Computed values

Formula, Symmetry, System, Theory, Remark, Result, measured
ZrCrGe(10-10), "P-62m, hexagonal", 5.8 Å film, PBEsol, -, γ_surf 2.50 J m-2, -
HfZrCuSi4, Cmcm, "(001) surface, 7.3 Å film", HSE06, -, vacuum work function 4.33 eV, -
RuIrCo, I4mm, "neutral Co vacancy, 27-atom cell", r2SCAN, -, density of electronic states g(E) within roughly 0.4 eV on either side of the Fermi level 1.061 states/eV per atom; spin polarisation near the Fermi level -11.68 %; max. atomic spin moment ms 1.906 μ_B, -
Sr2HfTe4(010), "Pbam, orthorhombic", 6.6 Å film, HSE06, -, theoretical Eg 1.29 eV, -
Co2NiCu3, P3m1, "(11-20) surface, 3.7 Å film", vdW-DF-cx, doubtful: it includes the strain energy of another functional's geometry, γ_surf 2.74 J m-2, -
Ca2AgCu4As3, P-4m2, "neutral As vacancy (4-fold site), 30-atom cell, from the pure elements", HSE06, doubtful: it includes the strain energy of another functional's geometry, defect formation enthalpy ΔHf 2.17 eV, -
inverse trirutile WV2O6, -, "Ir-on-vanadium substitution (Ir_V), 1 in 8", SCAN+rVV10, doubtful: it includes the strain energy of another functional's geometry, substitutional energy 5.45 eV, -
Mn2NiO8, P-3, "sheet, 2 layers", r2SCAN+rVV10, -, average distance from each atom to its closest neighbor 1.627 Å; distance between the outermost atomic planes 13.31 Å; avg. interlayer spacing 6.795 Å, -
tetragonal yttrium orthoniobate, -, -, HSE06, -, V/N 12.3 Å3/atom, YNbO4 (C2/c): volume = 12.36 Å³/atom (diffraction)
Pt7Zn2, "P-31m, trigonal", -, PET-OMAD-S (machine-learned potential), -, enthalpy of formation -0.27 eV/atom, -
Ca3Al2O6 (C3A), "I4/mmm, tetragonal", "(101)-oriented surface, 7.2 Å film", HSE06, -, theoretical Eg 4.28 eV, -
pyrite-type ruthenium oxide, -, "Ga-on-Ru substitution (GaRu), 1 in 8", PBEsol+DMFT, -, highest long-lived on-site d-electron moment in the paramagnetic (PM) phase 1.304 μ_B; maximum instantaneous local moment of a d shell 2.036 μ_B, -
B1 scandium monophosphide, -, "S-on-P substitution (SP), 1 in 27", LDA, -, density of electronic states g(E) within roughly 0.4 eV on either side of the Fermi level 0.149 states/eV per atom, -
Ti2C (dititanium carbide), "I4_1/amd, tetragonal", "Ga-on-Ti substitution (GaTi), 1 in 16", r2SCAN, -, substitutional energy 2.11 eV, -
La4Rh3, "I-43d, cubic", "neutral Rh on the La site (RhLa), 28-atom cell, La-rich", HSE06, doubtful: it includes the strain energy of another functional's geometry, defect formation enthalpy ΔHf 3.65 eV, -
Cu2HgSiS2Se2, Fmm2, "(110) surface, 13.9 Å film", r2SCAN, -, theoretical direct band gap 0.230 eV, -
Zr5Fe2Pd, "I4/mcm, tetragonal", "Mo-on-Fe substitution (MoFe), 1 in 8", HISS, doubtful: the cell isn't fully relaxed, density of electronic states g(E) within roughly 0.4 eV on either side of the Fermi level 0.537 states/eV per atom, -
ilmenite-type LiNbO3, R-3, "Se substituting for Nb, 1 in 8", r2SCAN+D3(BJ)-ATM, -, net spin magnetic moment per cell 1 μ_B; max. atomic spin moment ms 0.152 μ_B, -
RaFeTeO6, "P312, trigonal", "neutral O vacancy (VO), 27-atom cell", HSE06, -, theoretical widest band gap in the vicinity of the Fermi level 1.474 eV; theoretical gap between the highest occupied and lowest unoccupied levels 1.474 eV; net spin magnetic moment per cell 8 μ_B; max. atomic spin moment ms 3.387 μ_B, -
CsRbNiCl5, "Imm2, orthorhombic", -, PBEsol+SOC, -, magnetic moment 0.12 μ_B/atom, -
K2Pd3Se4, "Fddd, orthorhombic", "neutral K vacancy (VK), 36-atom cell, from the pure elements", MACE-MPA-0 (machine-learned potential), -, defect formation enthalpy ΔHf 2.22 eV, -
AuGaSe2, I-42m, "(101) surface, 5.1 Å film", PBEsol, -, γ_surf 0.31 J m-2, -
RbFe2Te3, "C222_1, orthorhombic", -, PBEsol, -, density of electronic states g(E) within roughly 0.4 eV on either side of the Fermi level 0.803 states/eV per atom; max. atomic spin moment ms 2.235 μ_B, -
Ta2Nb3Te4, Cm, -, HSE12s, -, theoretical Eg 0.00 eV, -